Calculated properties

- InGaN2 [R3m], ε_[0001] = +1%, uniaxial: DFT (PBEsol) polycrystalline shear modulus in the Voigt-Reuss-Hill approximation 70.52 GPa, Hill-averaged Young's modulus 183.1 GPa, elastic constant C11 260.3 GPa, elastic constant C12 98.49 GPa, elastic constant C13 82.63 GPa, elastic constant C33 316.9 GPa
- BaSrTe2 [P4/mmm]: DFT (PBEsol) polycrystalline shear modulus in the Voigt-Reuss-Hill approximation 19.41 GPa, Hill-averaged Young's modulus 48.86 GPa, highest phonon frequency at q = 0 for the cell used in the calculation 120.1 cm^-1, mixing enthalpy with respect to Fm-3m BaTe and Fm-3m SrTe 20.60 meV atom⁻¹, Poisson's ratio from the Hill-averaged bulk and shear moduli 0.258, longitudinal sound velocity vl (polycrystalline) 3.424 km s⁻¹
- CsSnAs [P63mc]: PET-MAD-S 1.6 (machine-learned potential) polycrystalline shear modulus in the Voigt-Reuss-Hill approximation 14.38 GPa, Hill-averaged Young's modulus 35.66 GPa, elastic constant C11 39.58 GPa, elastic constant C12 14.99 GPa, elastic constant C13 13.03 GPa, elastic constant C33 44.46 GPa
- A15-type V3Ge: PET-OMAD-S (machine-learned potential) polycrystalline shear modulus in the Voigt-Reuss-Hill approximation 70.49 GPa, Hill-averaged Young's modulus 186.3 GPa, elastic constant C11 281.9 GPa, elastic constant C12 120.4 GPa, elastic constant C44 64.35 GPa, Poisson's ratio from the Hill-averaged bulk and shear moduli 0.322; vs observed: C11 296.6 GPa (single crystal, 300 K, ultrasonic pulse technique), C12 108.2 GPa (A15, single crystal, 298 K), C44 69.8 GPa (at room temperature, by ultrasonic pulses, on a single crystal)
- Zr3TiC4 [Pm-3m]: PET-OMAD-S (machine-learned potential) polycrystalline shear modulus in the Voigt-Reuss-Hill approximation 145.4 GPa, Hill-averaged Young's modulus 356.4 GPa, highest phonon frequency at q = 0 for the cell used in the calculation 564.5 cm^-1, mixing enthalpy with respect to Fm-3m ZrC and Fm-3m TiC 66.79 meV atom⁻¹, Poisson's ratio from the Hill-averaged bulk and shear moduli 0.225, longitudinal sound velocity vl (polycrystalline) 8.038 km s⁻¹
- VW3N4 [P-6m2]: PET-OMAD-S (machine-learned potential) polycrystalline shear modulus in the Voigt-Reuss-Hill approximation 151.8 GPa, Hill-averaged Young's modulus 398.1 GPa, elastic constant C11 564.4 GPa, elastic constant C12 201.8 GPa, elastic constant C13 254.0 GPa, elastic constant C33 625.5 GPa
- CrMo [Pm-3m]: PET-OMAD-S (machine-learned potential) polycrystalline shear modulus in the Voigt-Reuss-Hill approximation 90.51 GPa, Hill-averaged Young's modulus 242.9 GPa, highest phonon frequency at q = 0 for the cell used in the calculation 277.1 cm^-1, enthalpy of mixing ΔH_mix with respect to pure Im-3m chromium and Im-3m molybdenum 45.32 meV atom⁻¹, Poisson's ratio from the Hill-averaged bulk and shear moduli 0.342, longitudinal sound velocity vl (polycrystalline) 6.385 km s⁻¹
- Hg2SeS [P-4m2]: DFT (PBEsol) polycrystalline shear modulus in the Voigt-Reuss-Hill approximation 14.42 GPa, Hill-averaged Young's modulus 39.81 GPa, highest phonon frequency at q = 0 for the cell used in the calculation 254.1 cm^-1, mixing enthalpy with respect to F-43m HgS and F-43m HgSe 4.963 meV atom⁻¹, Poisson's ratio from the Hill-averaged bulk and shear moduli 0.380, longitudinal sound velocity vl (polycrystalline) 3.093 km s⁻¹
- SrCaO2 [P4/mmm]: PET-OMAD-S (machine-learned potential) polycrystalline shear modulus in the Voigt-Reuss-Hill approximation 64.37 GPa, Hill-averaged Young's modulus 158.5 GPa, highest phonon frequency at q = 0 for the cell used in the calculation 368.4 cm^-1, mixing enthalpy with respect to Fm-3m SrO and Fm-3m CaO 48.86 meV atom⁻¹, Poisson's ratio from the Hill-averaged bulk and shear moduli 0.231, longitudinal sound velocity vl (polycrystalline) 6.516 km s⁻¹
- Pb2CdSTe2 [P-3m1]: DFT (LDA) polycrystalline shear modulus in the Voigt-Reuss-Hill approximation 24.47 GPa, Hill-averaged Young's modulus 64.31 GPa, elastic constant C11 92.60 GPa, elastic constant C12 40.45 GPa, elastic constant C13 44.48 GPa, elastic constant C33 76.54 GPa
- AlBP2 [P-4m2], -1.5% isotropic strain within the (110) plane: DFT (PBEsol) polycrystalline shear modulus in the Voigt-Reuss-Hill approximation 75.21 GPa, Hill-averaged Young's modulus 187.6 GPa, E_strain 4.892 meV atom⁻¹, average in-plane stress (tensile positive) -3.256 GPa, Poisson's ratio from the Hill-averaged bulk and shear moduli 0.247
- alpha-AlH3: PET-OMAD-S (machine-learned potential) polycrystalline shear modulus in the Voigt-Reuss-Hill approximation 23.29 GPa, Hill-averaged Young's modulus 56.89 GPa, elastic constant C11 73.05 GPa, elastic constant C12 -9.48 GPa, elastic constant C13 29.29 GPa, elastic constant C33 82.92 GPa
- TaAs [I41md]: DFT (PBEsol) polycrystalline shear modulus in the Voigt-Reuss-Hill approximation 100.4 GPa, Hill-averaged Young's modulus 256.4 GPa, elastic constant C11 309.7 GPa, elastic constant C12 167.4 GPa, elastic constant C13 132.3 GPa, elastic constant C33 255.4 GPa
- YScIn2N4 [R3m]: PET-OMat-S+D3(BJ) (machine-learned potential) polycrystalline shear modulus in the Voigt-Reuss-Hill approximation 102.8 GPa, Hill-averaged Young's modulus 257.1 GPa, elastic constant C11 329.3 GPa, elastic constant C12 105.1 GPa, elastic constant C13 90.71 GPa, elastic constant C33 319.1 GPa
- BaAlGeH [P3m1]: DFT (PBEsol) polycrystalline shear modulus in the Voigt-Reuss-Hill approximation 39.95 GPa, Hill-averaged Young's modulus 94.87 GPa, elastic constant C11 129.5 GPa, elastic constant C12 29.80 GPa, elastic constant C13 25.78 GPa
- BN [P-6m2]: rev-vdW-DF2 polycrystalline shear modulus in the Voigt-Reuss-Hill approximation 95.11 GPa, Hill-averaged Young's modulus 232.1 GPa, elastic constant C11 881.7 GPa, elastic constant C12 199.6 GPa, elastic constant C13 -0.44 GPa; vs observed: BN (cubic, F-43m): shear modulus 405 GPa (polycrystal, 298 K, binderless sintered, grain size 2-12 um); BN (hexagonal, P63/mmc): Young's modulus 84 GPa (ceramic)
- Ta4As3P [C2]: DFT (PBEsol) polycrystalline shear modulus in the Voigt-Reuss-Hill approximation 110.7 GPa, Hill-averaged Young's modulus 280.0 GPa, highest phonon frequency at q = 0 for the cell used in the calculation 365.4 cm^-1, mixing enthalpy with respect to I41md TaP and I41md TaAs 11.36 meV atom⁻¹, Poisson's ratio from the Hill-averaged bulk and shear moduli 0.265, longitudinal sound velocity vl (polycrystalline) 5.324 km s⁻¹
- Cd2HgSeTe2 [I-4m2]: DFT (PBEsol) polycrystalline shear modulus in the Voigt-Reuss-Hill approximation 14.33 GPa, Hill-averaged Young's modulus 38.86 GPa, elastic constant C11 69.09 GPa, elastic constant C12 27.91 GPa, elastic constant C13 39.01 GPa, elastic constant C33 54.11 GPa
- B2NP [P3m1]: DFT (PBEsol) polycrystalline shear modulus in the Voigt-Reuss-Hill approximation 190.8 GPa, Hill-averaged Young's modulus 444.6 GPa, elastic constant C11 459.1 GPa, elastic constant C12 89.26 GPa, elastic constant C13 62.72 GPa, elastic constant C33 664.8 GPa
- BeO [P42/mnm]: PET-OMAD-S (machine-learned potential) polycrystalline shear modulus in the Voigt-Reuss-Hill approximation 115.5 GPa, Hill-averaged Young's modulus 290.1 GPa, E − EWZ 17.27 meV atom⁻¹, Poisson's ratio from the Hill-averaged bulk and shear moduli 0.257, longitudinal sound velocity vl (polycrystalline) 11.02 km s⁻¹, S-wave velocity of the polycrystalline material 6.304 km s⁻¹; vs observed: BeO (P63mc): Young's modulus 310 GPa (ceramic), longitudinal speed of sound 11910 m/s (porosity 0.006); BeO (hexagonal, P63mc): Poisson's ratio 0.26 (ceramic, 99.5% pure); BeO (wurtzite, P63mc): shear modulus 167 GPa, transverse speed of sound 7.411 km/s (298 K, Hill average from single-crystal constants, ultrasonic pulse)
- orthorhombic FeS2: DFT (PBEsol) polycrystalline shear modulus in the Voigt-Reuss-Hill approximation 138.9 GPa, Hill-averaged Young's modulus 329.1 GPa, Poisson's ratio from the Hill-averaged bulk and shear moduli 0.184, longitudinal sound velocity vl (polycrystalline) 8.387 km s⁻¹, S-wave velocity of the polycrystalline material 5.218 km s⁻¹; vs observed: FeS2 (pyrite, Pa-3): shear modulus 125.7 GPa (298 K, Voigt-Reuss-Hill average), Young's modulus 299.9 GPa, Poisson's ratio 0.137, longitudinal speed of sound 8000 m/s (average P-wave velocity of mineral), transverse speed of sound 5.45 km/s
- diamond cubic Si [Fd-3m]: DFT (LDA) polycrystalline shear modulus in the Voigt-Reuss-Hill approximation 63.22 GPa, Hill-averaged Young's modulus 155.7 GPa, elastic constant C11 161.1 GPa, elastic constant C12 64.35 GPa, elastic constant C44 75.63 GPa, Poisson's ratio from the Hill-averaged bulk and shear moduli 0.231; vs observed: shear modulus 66.5 GPa, Young's modulus 162 GPa, C11 166 GPa (diamond, ultrasonic wave propagation), C12 65 GPa (cubic, single crystal), C44 79.59 GPa (diamond cubic, single crystal), Poisson's ratio 0.28 (diamond cubic, 300 K, (100) orientation)
- Be2C [Fm-3m], -0.8% uniaxial strain along [111]: DFT (PBEsol) polycrystalline shear modulus in the Voigt-Reuss-Hill approximation 241.8 GPa, Hill-averaged Young's modulus 525.3 GPa, E_strain 0.814 meV atom⁻¹, uniaxial stress σ (positive in tension) -3.949 GPa, Poisson's ratio from the Hill-averaged bulk and shear moduli 0.086; vs observed: unstrained Be2C (Fm-3m): Young's modulus 310 GPa (fiber or wire), Poisson's ratio 0.1 (ceramic, 298 K, hot pressed, 92% dense, 90-96% pure)
- FeSi-type RuSi [P213]: PET-OMAD-S (machine-learned potential) polycrystalline shear modulus in the Voigt-Reuss-Hill approximation 90.76 GPa, Hill-averaged Young's modulus 237.0 GPa, elastic constant C11 285.2 GPa, elastic constant C12 162.5 GPa, elastic constant C44 118.0 GPa, Poisson's ratio from the Hill-averaged bulk and shear moduli 0.306